Calculated properties

CdSnO2 (P4mm) by LDA -> volume 16.2 Å³ per atom
ordered Si₀.₅Ge₀.₅ (Pmna, no. 53) by PW91 -> volume 22.1 Å³ per atom
Al1 Ga1 In1 N5 Sc2 (Cm, no. 8), (001) plane strained biaxially by +3% by PBE -> volume 11.4 Å³ per atom
austenite (Fe) by r²SCAN (remark: not the ground state; doubtful) -> volume 12.1 Å³ per atom [experiment: volume = 11.89 Å³/atom (diffraction)]